Computed values

Co2B (dicobalt boride) (I4/mcm, #140) by optB86b-vdW → Co spin moment 1.01 Bohr magnetons [experiment: ordered moment 0.8 μB (tetragonal CuAl2-type, for Co)]
tetragonal cadmium phosphide by LAK → E_form -0.2 eV atom⁻¹ [experiment: formation enthalpy -100.9 kJ/mol (298 K)]
Heusler SnNbNi2 by HSEsol → θD 350 K [experiment: Debye temperature 208 K (Heusler)]
Cr2N (dichromium nitride) (P-31m, #162) by PBE+D3 → atomic volume 9 A^3/atom [experiment: volume 9.97 Å³/atom (diffraction)]
Sm2O3 (samaria) (C2/m, #12) by BLYP → E_form -3.5 eV atom⁻¹ [experiment: formation enthalpy -437.9 kcal/mol (monoclinic, 298 K)]
Rh2GdSi2 (I4/mmm, #139) by r²SCAN+rVV10 → E_form -1.2 eV atom⁻¹
tetradymite-type Sb2Te2Se by HSEsol → theoretical Eg (direct) 0.21 eV [experiment: band gap 0.34 eV (296 K, optical transmission)]
1T-hafnium ditelluride by r²SCAN, corrected for spin-orbit coupling → E_form -1.0 eV atom⁻¹